Computed values

Compound & Symmetry & System & Theory & Remark & Result & experimental value \\
\hline
hafnium & Im$\bar{3}$m, cubic & - & rev-vdW-DF2 & - & atomic volume 21.9 Å³/atom & Hf (P63/mmc): volume = 22.38 Å³/atom (diffraction) \\
Co6 Ge4 Pd1 & P3m1, trigonal & - & SevenNet-0 (machine-learned potential) & - & atomic volume 13.4 Å³/atom & - \\
La4AgPdSn8 & Cm & - & DFT-r2SCAN & - & average distance from the Ag site to its 5 nearest neighbors 2.756 Å & - \\
LaCrO4 & I41/a & spins alternating (001) planes & DFT-r2SCAN & doubtful: the gap is so narrow that the bands may be crossed or inverted & theoretical band-gap energy 0.10 eV & - \\
Co1 Nb1 Si1 & P$\bar{6}$2m, hexagonal & - & SevenNet-0 (machine-learned potential) & doubtful: it relaxed to a cell whose proportions differ from the given one's by over 8% & atomic volume 13.6 Å³/atom & - \\
UNi2Ge2 & I4/mmm & - & DFT-PBEsol & - & net magnetization 0.00 Bohr magnetons per atom & - \\
Pt2 Sc1 Sn1 & Cmcm, orthorhombic & - & mBEEF & doubtful: it includes the strain energy of another functional's geometry & ΔE$_{f}$ -1.05 eV atom⁻¹ & - \\
O8 Ti3 V1 & Immm, orthorhombic & - & DFT-PBEsol & - & atomic volume 10.2 Å³/atom & - \\
Au1 Ni3 Se1 & Pm$\bar{3}$m, cubic & - & PBEsol+DMFT & - & maximum PM-phase persistent d-shell moment 0.369 μB; largest instantaneous d-shell moment m$_{inst}$ 0.976 μB; mass enhancement m*/m 2.317 & - \\
Cd2 Mg1 S1 Se2 & P$\bar{3}$m1, trigonal & - & DFT-HSE06 & doubtful: it includes the strain energy of another functional's geometry & ΔE$_{f}$ -0.86 eV atom⁻¹ & - \\
C1 Ge7 & P$\bar{4}$3m, cubic & +0.8% biaxial strain parallel to (111) & CHGNet 0.3.0 (machine-learned potential) & - & atomic volume 20.3 Å³/atom & - \\
barium hexafluoroiridate(IV) & R$\bar{3}$m, rhombohedral & +3% [11$\bar{2}$0] uniaxial strain & SevenNet-0 (machine-learned potential) & - & energy difference ΔE with respect to the unstrained lattice 1.084 meV/atom; uniaxial stress (+ tensile, − compressive) 0.751 GPa & - \\
Au2 Ta3 & I4/mmm, tetragonal & - & DFT-PBEsol & - & density of states N(E) averaged over approximately E$_{F}$ ± 0.2 eV 0.600 states/eV per atom & - \\
C$_{6}$H$_{6}$BFO$_{2}$ & P2$_{1}$/c, monoclinic & +2% biaxial strain parallel to (010) & r2SCAN+D3(BJ) & - & atomic volume 9.6 Å³/atom & unstrained C6H6BFO2 (P21/c): volume = 9.74 Å³/atom (100 K, diffraction) \\
Al5 Ga1 Ni6 & Cmmm, orthorhombic & - & DFT-PBEsol & - & density of states N(E) averaged over approximately E$_{F}$ ± 0.4 eV 0.446 states/eV per atom; isotropic shear modulus μ (Hill approximation) 77.59 GPa; isotropic Young's modulus in the Voigt–Reuss–Hill (VRH) scheme 202.7 GPa; ν$_{VRH}$ 0.306; polycrystalline longitudinal sound velocity 6.508 km/s; transverse sound velocity v$_{t}$ of the polycrystalline aggregate 3.438 km/s & - \\
Co2 Cu1 Zr3 & P4/mmm, tetragonal & - & DFT-r2SCAN & - & ΔE$_{f}$ -0.16 eV atom⁻¹ & - \\
F3 H1 K4 & Pm$\bar{3}$m, cubic & - & PET-MAD-S 1.6 (machine-learned potential) & without LO-TO splitting & highest-frequency Γ mode without LO–TO splitting 653 cm-1 & - \\
Mg1 Pt1 Sn1 & F$\bar{4}$3m, cubic & - & MACE-MPA-0 (machine-learned potential) & without LO-TO splitting & highest-frequency Γ mode without LO–TO splitting 211 cm-1 & - \\
S3 Se1 Sn2 & C2/m, monoclinic & +2% biaxial strain parallel to (001) & r2SCAN+D3(BJ) & - & theoretical band-gap energy 1.04 eV & - \\
IrPd2 & I4/mmm & on the lattice of CoPd2 & DFT (LDA) & - & theoretical band-gap energy 0.00 eV & - \\
K2 Ni1 O4 Pb1 & P2/m, monoclinic & spin polarisation off & AM05+U & doubtful: it includes the strain energy of another functional's geometry & energy with respect to the ferromagnetically initialized state 1730 meV per Ni atom & - \\
Ge7 Pb1 Se1 Te7 & Cm, monoclinic & - & DFT-PBEsol & - & atomic volume 26.7 Å³/atom & - \\
Mo2 Nb1 Si2 V3 & Pmm2, orthorhombic & - & MACE-MPA-0 (machine-learned potential) & - & atomic volume 14.4 Å³/atom & - \\
Pb3MgSe4 & R-3m & - & TASK & - & electron band mass 0.27 m_0 & - \\